DFT results

1. ordered Sc0.6Ga0.4N (space group I4/mmm), (001) plane strained biaxially by +2.4%: hybrid DFT (HSE06) calculated minimum direct band gap 1.572 eV
2. AlP3Sc2 (space group P-6m2), fixed Sc2AlAs3 cell: DFT-PBEsol mean density of states in a window of roughly ±0.2 eV centred on E_F 0.188 states/eV per atom
3. h-MgO: DFT-PBE calculated minimum direct band gap 3.404 eV; vs experiment: MgO (Fm-3m): band gap = 7.8 eV
4. BrCuI (space group P-4m2): r²SCAN+rVV10 mean density of states in a window of roughly ±0.2 eV centred on E_F 1.069 states/eV per atom